Computed values

Calculations on CdSe (I4/m) with PBEsol+D3 (remark: without LO-TO splitting) yield a highest phonon wavenumber at q = 0 (without LO–TO splitting) of 238 cm⁻¹.
Calculations on Ba2Ge (Fm-3m) with DFT (PBEsol) (remark: without LO-TO splitting) yield a highest phonon wavenumber at q = 0 (without LO–TO splitting) of 110 cm⁻¹.
Calculations on rock-salt SnSe (Fm-3m) (-1.5% uniaxial strain along [111]) with DFT (PBEsol) (remark: without LO-TO splitting) yield a highest phonon wavenumber at q = 0 (without LO–TO splitting) of 50 cm⁻¹.
Calculations on Ga3Al2As3P2 (Cm) (+0.75% shear strain between [001] and [010]) with DFT (PBEsol) (remark: without LO-TO splitting) yield a highest phonon wavenumber at q = 0 (without LO–TO splitting) of 426 cm⁻¹.
Calculations on trigonal Be<sub>6</sub>S<sub>5</sub>O (#157) (-0.8% (0001) biaxial strain) with DFT (PBEsol) (remark: without LO-TO splitting) yield a highest phonon wavenumber at q = 0 (without LO–TO splitting) of 686 cm⁻¹.
With DFT (PBEsol), we obtain for orthorhombic Al<sub>3</sub>BP<sub>3</sub>Sb (#38) (remark: without LO-TO splitting) a highest phonon wavenumber at q = 0 (without LO–TO splitting) of 605 cm⁻¹.
With DFT (PBEsol), we obtain for monoclinic Fr<sub>2</sub>Cs<sub>3</sub>NaH<sub>6</sub> (#8) (remark: without LO-TO splitting) a highest phonon wavenumber at q = 0 (without LO–TO splitting) of 756 cm⁻¹.
Calculations on Mg2SeTe (I-42d) with DFT (PBEsol) (remark: without LO-TO splitting) yield a highest phonon wavenumber at q = 0 (without LO–TO splitting) of 301 cm⁻¹.
Calculations on tetragonal OsAgO<sub>4</sub> (#82) with MACE-MPA-0 (machine-learned potential) (remark: doubtful: it relaxed to a cell whose proportions differ from the given one's by over 8%; without LO-TO splitting) yield a highest phonon wavenumber at q = 0 (without LO–TO splitting) of 851 cm⁻¹.
Calculations on NaLiIn2Te4 (I-4) (+4.5% shear strain between [001] and [100]) with r2SCAN meta-GGA (remark: without LO-TO splitting) yield a highest phonon wavenumber at q = 0 (without LO–TO splitting) of 267 cm⁻¹.
Calculations on rhombohedral Ga<sub>4</sub>PAsSb<sub>2</sub> (#160) (at 3 gigapascals) with DFT (PBEsol) (remark: without LO-TO splitting) yield a highest phonon wavenumber at q = 0 (without LO–TO splitting) of 361 cm⁻¹.
With MACE-MPA-0 (machine-learned potential), we obtain for tetragonal MgHfRh4Zn2 (P4/mmm) (remark: without LO-TO splitting) a highest phonon wavenumber at q = 0 (without LO–TO splitting) of 294 cm⁻¹.
Calculations on tetragonal RuIn<sub>2</sub> (#123) with HSE06 hybrid DFT (remark: without LO-TO splitting) yield a highest phonon wavenumber at q = 0 (without LO–TO splitting) of 227 cm⁻¹.
Calculations on orthorhombic SrCu<sub>3</sub>O<sub>4</sub> (#65) with MACE-MPA-0 (machine-learned potential) (remark: without LO-TO splitting) yield a highest phonon wavenumber at q = 0 (without LO–TO splitting) of 510 cm⁻¹.
Calculations on tetragonal LiAgGa<sub>2</sub>S<sub>4</sub> (#121) (+2.4% (001) biaxial strain) with HISS (remark: without LO-TO splitting) yield a highest phonon wavenumber at q = 0 (without LO–TO splitting) of 388 cm⁻¹.
Calculations on trigonal Ta<sub>3</sub>Co<sub>2</sub>Cu (#164) with DFT (PBEsol) (remark: without LO-TO splitting) yield a highest phonon wavenumber at q = 0 (without LO–TO splitting) of 240 cm⁻¹.
With HSE06 hybrid DFT, we obtain for orthorhombic aluminium tetraoxycarbide (#36) (uniaxially strained by +1.5% along [001]) (remark: without LO-TO splitting) a highest phonon wavenumber at q = 0 (without LO–TO splitting) of 915 cm⁻¹.
Calculations on orthorhombic Mg<sub>2</sub>GaSi (#38) with DFT (PBEsol) (remark: without LO-TO splitting) yield a highest phonon wavenumber at q = 0 (without LO–TO splitting) of 338 cm⁻¹.
With r2SCAN meta-GGA, we obtain for tetragonal Ti<sub>3</sub>Mo<sub>2</sub>Co (#123) (remark: without LO-TO splitting) a highest phonon wavenumber at q = 0 (without LO–TO splitting) of 304 cm⁻¹.
With SevenNet-0 (machine-learned potential), we obtain for cubic Ca<sub>2</sub>AgIn (#225) (remark: without LO-TO splitting) a highest phonon wavenumber at q = 0 (without LO–TO splitting) of 157 cm⁻¹.
Measurements on BP (zinc blende, F-43m) find a highest zone-centre phonon of 794 cm⁻¹ (300 K, Raman scattering). Calculations on wurtzite boron monophosphide (#186) with r2SCAN meta-GGA (remark: without LO-TO splitting) yield a highest phonon wavenumber at q = 0 (without LO–TO splitting) of 815 cm⁻¹.
Calculations on rhombohedral PbSc<sub>2</sub>RuO<sub>6</sub> (#146) (biaxially strained by +2% in the (0001) plane, cell otherwise fixed) with r2SCAN meta-GGA (remark: without LO-TO splitting) yield a highest phonon wavenumber at q = 0 (without LO–TO splitting) of 603 cm⁻¹.
With HSE06 hybrid DFT, we obtain for tetragonal SrSnS<sub>2</sub> (#123) (using the CaSnS<sub>2</sub> cell parameters) (remark: without LO-TO splitting) a highest phonon wavenumber at q = 0 (without LO–TO splitting) of 272 cm⁻¹.
In the lab, MoSi2 (I4/mmm) shows a highest zone-centre phonon of 440 cm⁻¹ (Raman scattering). Calculations on tetragonal moly disilicide (#123) with r2SCAN meta-GGA (remark: without LO-TO splitting) yield a highest phonon wavenumber at q = 0 (without LO–TO splitting) of 447 cm⁻¹.